Compound; Symmetry; measured; Functional; Heat of formation [eV/atom]
tetragonal Mo5Si3; I4/mcm; formation enthalpy -285 kJ/mol, or -0.369 eV/atom (298 K); DFT-r2SCAN; -0.40
alpha-Ta5Si3; I4/mcm; formation enthalpy -335.4 kJ/mol; DFT-PBEsol; -0.67
iridium silicide (Ir₂Si); Pnma, #62; -; DFT-r2SCAN; -0.49
ordered Mg₀.₅Hg₀.₂₅Zn₀.₂₅S; I4̄2m, #121; -; DFT-r2SCAN; -1.11
CNTh₂; R3̄m, #166; -; DFT-r2SCAN; -1.10
caesium metaphosphate; Pnma, #62; CsPO3 (P21/c): formation enthalpy -1241 kJ/mol (298.15 K, National Bureau of Standards evaluation); DFT-HSE06; -2.35
K₂Cu(SeO₄)₂·6H₂O; P2₁/c, #14; -; r²SCAN+U+rVV10; -1.17
AlNiO₆Te; P4₂nm, #102; -; r²SCAN+U; -1.74